{"formula": "W3Re", "sg": "Pm-3n", "case": "-3% biaxial strain in the (001) plane", "xc": "PBEsol", "volume [Å³/atom]": 15.0}
{"formula": "ordered Na0.5Li0.5Cl0.5Br0.5", "sg": "R3m", "case": "at 1 GPa", "xc": "LAK", "volume [Å³/atom]": 20.6}
{"formula": "InTe", "sg": "R3m", "xc": "PBE+D3(BJ)", "volume [Å³/atom]": 34.8, "measured": "InTe (Fm-3m): volume = 29.22 Å³/atom (diffraction)"}
{"formula": "Mg2Cu", "sg": "Fddd", "case": "uniaxial [010] strain of +1%", "xc": "PET-OMat-S (machine-learned potential)", "volume [Å³/atom]": 18.1, "measured": "unstrained Mg2Cu (Fddd): volume = 18.22 Å³/atom (diffraction)"}
{"formula": "LaRhPb3", "sg": "I4mm", "xc": "SevenNet-0 (machine-learned potential)", "remark": "doubtful: it relaxed to a cell whose proportions differ from the given one's by over 8%", "volume [Å³/atom]": 28.4}
{"formula": "ordered Al0.75Ga0.25P", "sg": "P-43m", "xc": "revPBE+D3(BJ)", "volume [Å³/atom]": 19.8}
{"formula": "Rb2PdC2", "sg": "P-3m1", "xc": "MACE-MPA-0 (machine-learned potential)", "volume [Å³/atom]": 25.7, "measured": "volume = 26.30 Å³/atom (diffraction)"}
{"formula": "Si2CGe", "sg": "P-4m2", "case": "+1% (001) biaxial strain", "xc": "LDA", "volume [Å³/atom]": 14.9}
{"formula": "LiAuF6", "sg": "R-3", "case": "-0.8% biaxial strain in the (0001) plane", "xc": "r²SCAN", "volume [Å³/atom]": 12.0}
{"formula": "cubic WO3", "case": "+3% (001) biaxial strain", "xc": "PET-OMat-S (machine-learned potential)", "volume [Å³/atom]": 15.2, "measured": "unstrained WO3 (P21/c): volume = 13.22 Å³/atom (diffraction)"}
{"formula": "Pt3Cd3Ga2", "sg": "Pmm2", "case": "uniaxial [001] strain of +0.8%", "xc": "PET-OMat-S (machine-learned potential)", "volume [Å³/atom]": 18.8}
{"formula": "CrFeHgZn", "sg": "P4mm", "case": "at 8 GPa", "xc": "SevenNet-l3i5 (machine-learned potential)", "remark": "not the ground state; doubtful: it relaxed to a cell whose proportions differ from the given one's by over 8%", "volume [Å³/atom]": 14.3}
{"formula": "cohenite (Fe3C)", "xc": "PBEsol", "volume [Å³/atom]": 9.0, "measured": "volume = 9.69 Å³/atom (260 K, diffraction)"}
{"formula": "LaTa3O9", "sg": "C2/m", "case": "uniaxial [001] strain of -1.6%", "xc": "PBEsol", "volume [Å³/atom]": 14.0, "measured": "unstrained LaTa3O9 (Pnma): volume = 12.11 Å³/atom (diffraction)"}
{"formula": "ordered Ba0.5Sr0.5ZrO3", "sg": "Imm2", "case": "-2% (010) biaxial strain", "xc": "rigid-ion Morse (force field)", "volume [Å³/atom]": 14.1}
{"formula": "InBNP", "sg": "P-6m2", "xc": "PBE+D3", "volume [Å³/atom]": 18.0}